Computed values

Crystal, Symmetry, Case, Method, Remark, Result, experiment
GaAsO4, P21/c, -, PBEsol, -, frequency of the lowest Γ-point optical mode (negative values denote imaginary frequencies) 127.8 cm^-1, -
UPt₄B, "P6/mmm, No. 191", +1% biaxial strain in the (11-20) plane, PBEsol+SOC, -, density of states within about 0.4 eV of the Fermi energy 1.216 states/eV per atom; maximum local spin moment 1.760 Bohr magnetons; largest magnitude of the atomic orbital moment μ_L 3.074 Bohr magnetons, -
YNiO3, Pnma, -, HSE06, -, maximum local spin moment 1.135 Bohr magnetons, "YNiO3 (monoclinic distorted perovskite, insulating state, P21/c): ordered moment = 1.4 μB (powder, for Ni)"
Ba2OsBiO6, R-3, -, TASK, -, maximum local spin moment 2.323 Bohr magnetons, -
Hf₃In₂, "R3̄m, No. 166", -, PBEsol, -, atomic volume 21.1 Å³ per atom, -
baddeleyite-type TiO2, P21/c, -, HSE06, -, calculated E_gap 3.88 eV, "TiO2 (phase not stated): band gap = 3.03 eV (0 K, direct)"
TaCo, "P4/nmm, No. 129", on the lattice of TaRh, PBEsol+SOC, -, density of states within about 0.2 eV of the Fermi energy 1.464 states/eV per atom; maximum local spin moment 1.037 Bohr magnetons; largest magnitude of the atomic orbital moment μ_L 0.107 Bohr magnetons, -
Sc₆Co₃AsP₂, "C2, No. 5", at 2.5 GPa, r2SCAN, -, calculated E_gap 0.00 eV, -
LiRhS₂, "R3̄m, No. 166", -, QSGW, -, calculated E_g (direct) 2.260 eV, -
Pb₂BiTaO₆, "P4/mmm, No. 123", at 8 GPa, r2SCAN, -, volume change -5.376 %, -
WTe₃Se₈, "R3̄m, No. 166", -, rev-vdW-DF2, "doubtful: the average over energy may be far from the value at the Fermi level itself, and can even change the other way", density of states within about 0.4 eV of the Fermi energy 0.388 states/eV per atom, -
Ta₂O₅ (tantalum(V) oxide), "P1̄, No. 2", -, LMBJ, -, calculated E_g (direct) 5.216 eV, "Ta2O5 (Amm2): band gap = 4.0 eV (powder, diffuse reflectance)"
SrMg₃Ge₈O₂₀, "Pm, No. 6", -, PBEsol, -, average electron effective mass 0.30 m_0, -
MoS₃ (molybdenum trisulphide), "P6₃, No. 173", -, r2SCAN, -, theoretical density 3.752 g/cc; nearest-neighbor distance averaged over all atoms 2.193 angstrom; unit cell dimension a 6.023 angstrom; unit cell dimension c 5.414 angstrom; S-site bond distance averaged over the first neighbor shell 2.193 angstrom, -
Pu₄BiN₃, "Pm3̄m, No. 221", -, PET-OMat-S (machine-learned potential), without LO-TO splitting, ω_max(Γ) 252 cm^-1, -
Y₃GaO₆, "Cmc2₁, No. 36", at 10 GPa, HSE06, -, calculated E_g (direct) 5.772 eV; median of the optical transition energies 11.37 eV, "Y3GaO6 (Cmc21) at ambient pressure: band gap = 5.49 eV (powder, UV-visible absorption)"